Computed values

A7 antimony / PET-OMAD-S (machine-learned potential) / mean atomic volume: 29.8 Å^3/atom [experiment: volume 30.20 Å³/atom (diffraction)]
Ti2HgN2 (space group P4mm), at 15 GPa / AM05 / calculated band gap: 0.00 eV
ScGa2AlO6 (space group Cm) / DFT-PBEsol / mean bond length between the Sc site and its 6 nearest neighbours: 2.096 Å
As4SSe3I4 (space group Pm), on the lattice of Sb4SSe3I4 / PBEsol+D3(BJ) / hole effective mass mh* harmonically averaged over directions: 1.411 m_0
cubic double perovskite Ba2CaOsO6, under biaxial strain of +1.5% in the (111) plane / DFT-PBEsol / a: 8.393 Å / ρ: 6.756 g cm⁻³ / average distance from each atom to its closest neighbor: 2.160 Å / εzz (z normal to the (111) plane): -1.282 % [experiment: unstrained Ba2CaOsO6 (Fm-3m): a = 8.359 Å (diffraction)]
NaGeNO (space group Pca21) / DFT-PBEsol / calculated band gap: 2.98 eV
Li6PBi (space group P-6m2), under biaxial strain of +1.5% in the (0001) plane / DFT-PBE / mean atomic volume: 18.5 Å^3/atom
SrAsFeReO6 (space group R3) / PET-OMat-S (machine-learned potential) / arithmetic mean of the Voigt and Reuss shear moduli: 14.35 GPa / VRH-averaged elastic modulus E: 40.29 GPa / elastic constant C11: 112.3 GPa / elastic constant C12: 91.88 GPa / elastic constant C13: 40.44 GPa / elastic constant C33: 86.87 GPa
CoFe (space group Cmmm), under uniaxial strain of +1% in the [001] direction / SCAN / D(E) averaged from about 0.2 eV below to about 0.2 eV above EF: 0.482 states/eV per atom / average band velocity magnitude at EF: 5.720 10⁵ m/s / spin polarization near EF: -43.61 % / largest single-site spin moment (m_max): 2.784 μB / total energy per atom referenced to zero strain: 0.718 meV per atom / uniaxial stress (tension positive): 3.124 GPa [experiment: unstrained CoFe (Pm-3m): ordered moment 2.9 μB (for Fe, ordered alloy, neutron diffraction and magnetometer)]
SnSi2 (space group Imm2) / hybrid DFT (HSE06) / calculated band gap: 0.85 eV
ZnTlGaO4 (space group R3m), on the lattice of ZnTlAlO4 / PBE0 / calculated Eg (direct): 2.616 eV
HgZn4Se4Te (space group Imm2), under biaxial strain of +2.4% in the (001) plane / hybrid DFT (HSE06) / calculated Eg (direct): 1.329 eV
MnNi2P (space group Fm-3m) / DFT (r2SCAN) / D(E) averaged from about 0.2 eV below to about 0.2 eV above EF: 0.491 states/eV per atom / average band velocity magnitude at EF: 4.162 10⁵ m/s / spin polarization near EF: 11.03 % / largest single-site spin moment (m_max): 3.639 μB
elpasolite cesium sodium yttrium chloride, at 1.5 GPa / GLLB-SC (remark: doubtful) / hole effective mass mh* harmonically averaged over directions: 1.956 m_0
NbMoN2 (space group P-3m1), under uniaxial strain of +1% in the [0001] direction / DFT-PBEsol / D(E) averaged from about 0.2 eV below to about 0.2 eV above EF: 0.405 states/eV per atom
CuCr2Se4 (space group Fd-3m), under uniaxial strain of +0.8% in the [001] direction / DFT-PBE / total magnetic moment per atom: 0.74 Bohr magnetons per atom [experiment: unstrained CuCr2Se4 (Fd-3m): saturation moment per atom 0.7243 μB (single crystal, saturation magnetization)]
AgCo3 (space group Pm-3m), in the RhCo3 lattice / DFT (r2SCAN) / D(E) averaged from about 0.2 eV below to about 0.2 eV above EF: 0.712 states/eV per atom / average band velocity magnitude at EF: 3.810 10⁵ m/s / spin polarization near EF: -68.07 % / largest single-site spin moment (m_max): 1.951 μB
SrCaTi2O6 (space group I-42m) / DFT (LDA) / calculated band gap: 2.16 eV
Cd3Zn2S3Se2 (space group R3m), under uniaxial strain of -4.5% in the [1-100] direction / DFT (LDA) / calculated band gap: 0.97 eV
ordered Cd0.25Zn0.75S (space group P3m1) / DFT (r2SCAN) / hole effective mass mh* harmonically averaged over directions: 0.547 m_0
ordered NiGe0.25Si0.75 (space group Pm) / DFT (r2SCAN) (remark: doubtful: it includes the strain energy of another functional's geometry) / formation energy from the elements: -0.41 eV/atom
CaCO3 (space group Pnma) / DFT-PBE / mean atomic volume: 12.9 Å^3/atom [experiment: volume 11.35 Å³/atom (diffraction)]
Ni2GeSi (space group Pmn21), +1% biaxial strain in the (010) plane / DFT-PBE / D(E) averaged from about 0.2 eV below to about 0.2 eV above EF: 0.318 states/eV per atom / total energy per atom referenced to zero strain: 1.757 meV per atom / average in-plane stress (σxx + σyy)/2 (tensile > 0): 2.252 GPa
GeSi5 (space group P3m1), at 3 GPa / HSE06@PBE / calculated band gap: 1.07 eV